Computed values

* HgSnSe [Cmme], at 3 GPa: DFT-HSE06 volume 25 Å3/atom
* trigonal Pd3TeS2Se3 [P3m1, #156]: r2SCAN+D3(BJ) D_calc 7.084 g/cm³, nearest-neighbor distance averaged over all atoms 2.510 Å, unit-cell parameter a 3.740 Å, unit-cell parameter c 14.47 Å, average Pd-site bond length (6 nearest neighbors) 2.515 Å
* CsCl-type RuAl, under biaxial strain of -0.5% in the (110) plane: DFT-r2SCAN electron-phonon coupling constant λ 0.379, 300 K electron mean free path 9.025 nm
* rhombohedral Ta2SiC [R-3m, #166]: vdW-DF DOS near EF (about ±0.2 eV) 0.654 states/eV per atom, mean Fermi velocity ⟨vF⟩ 5.147 10⁵ m/s
* tetragonal ScZrNiZn [P4mm, #99]: DFT-PBEsol DOS near EF (about ±0.4 eV) 0.866 states/eV per atom, maximum zone-centre vibrational frequency of the computational cell 254.6 cm-1
* scheelite LuVO4, +2.4% biaxial strain in (110), no Poisson relaxation: DFT-r2SCAN (remark: without LO-TO splitting) highest optical phonon frequency at Γ 821 cm-1 [experimental value: unstrained LuVO4 (I41/a): highest zone-centre phonon = 830 cm⁻¹ (Raman)]
* cubic TiAuAl [F-43m, #216]: rev-vdW-DF2 softest optical mode frequency at q = 0 (negative if unstable) 227.6 cm-1
* orthorhombic MgLiTe2 [Amm2, #38]: DFT-PBEsol D_calc 4.402 g/cm³, nearest-neighbor distance averaged over all atoms 2.802 Å, unit-cell parameter a 5.360 Å, cell length b 5.434 Å, unit-cell parameter c 7.419 Å, average Li-site bond length (7 nearest neighbors) 2.958 Å